First-principles data

We ran MACE-MPA-0 (machine-learned potential) on 1H-AlCaSi (biaxially strained by +1% in the (0001) plane) and found that its average volume per atom is 22.7 Å^3/atom.
When ordered In0.5Sc0.25Al0.25N (space group I-42m) is calculated with PET-MAD-S 1.6 (machine-learned potential) (remark: without LO-TO splitting), the highest optical phonon frequency at Γ is 663 1/cm.
When Cd2HgS2Se (space group P3m1) is calculated with DFT (LDA), the elastic constant C44 is 11.28 GPa, the Poisson's ratio (Voigt–Reuss–Hill average) is 0.400, the polycrystalline longitudinal sound velocity is 3.684 km s⁻¹, the speed of sound (shear waves, polycrystal) is 1.505 km s⁻¹ and the Debye temperature ΘD from the average sound velocity is 172.7 K.
We ran PET-OMAD-S (machine-learned potential) on ScN (space group F-43m) (fixed InN cell) and found that its B0 is 100 GPa. When ScN (Fm-3m) is measured, the bulk modulus is 221 GPa (powder, synchrotron XRD in a diamond anvil cell to 53.9 GPa).
We ran DFT (r2SCAN) on AlGaInP3 (space group Cm) and found that its calculated bandgap is 1.83 eV.
We ran DFT (r2SCAN) on FeKRb2O3 (space group C2/m) and found that its magnetic moment per atom is 0.00 μB/atom.
When Cu2NbTi (space group P4mm) (fixed TiMoCu2 cell) is calculated with DFT (r2SCAN), the mean nearest-neighbour (NN) spacing is 2.555 Å and the average distance from the Nb site to its 14 nearest neighbors is 2.849 Å.
When AlGa4As5 (space group I-4) is calculated with DFT (r2SCAN), the B0 is 74 GPa.
We ran DFT-PBE on WMoS4 (space group Cm) (-1.2% biaxial strain in the (100) plane) and found that its mh* (harmonic average over directions) is 0.759 m₀.
We ran DFT (r2SCAN) on ordered Ga0.5Al0.5P (space group P3m1) and found that its mh* (harmonic average over directions) is 0.325 m₀.
We ran PBE+U on NaMnRuO4 (space group P4322) and found that its heat of formation is -1.75 eV per atom.
We ran optB88-vdW on Ta (space group Im-3m) and found that its average volume per atom is 18.2 Å^3/atom. In experiments on Ta (Im-3m), the volume is 18.06 Å³/atom (diffraction).
When a 2D slab of GeBi2S2Te2 (+1.6% in-plane uniaxial strain perpendicular to the shortest lattice vector) is calculated with DFT-PBEsol, the mean nearest-neighbour (NN) spacing is 2.822 Å, the height difference Δz between the highest and lowest atoms is 10.63 Å, the shortest center-to-vertex distance in the S coordination polyhedron is 2.530 Å, the longest S bond length in the first coordination shell is 2.746 Å and the in-plane transverse strain is -0.595 %.
When Zr2PbSrO6 (space group Pmm2) is calculated with DFT-PBE, the volumetric mass density is 6.439 g/cm3, the mean nearest-neighbour (NN) spacing is 2.158 Å, the a-axis length is 4.151 Å, the b lattice parameter is 8.336 Å, the c is 4.272 Å and the average distance from the Sr site to its 4 nearest neighbors is 2.704 Å.
When Na3PS2Se2 (space group Cc) (Cc order) is calculated with DFT-PBEsol (remark: doubtful: the cells may differ in a second way, such as a distortion that only some of them made, so their differences needn't come from the stated change), the mh* (harmonic average over directions) is 0.803 m₀ and the total energy with respect to the Fmm2-ordered phase is 2.841 meV per atom.
We ran mBJ on NiPt3Ti4Ge4 (space group R3m) (biaxially strained by -1.5% in the (0001) plane) (remark: doubtful) and found that its CBM effective mass is 2.41 m₀.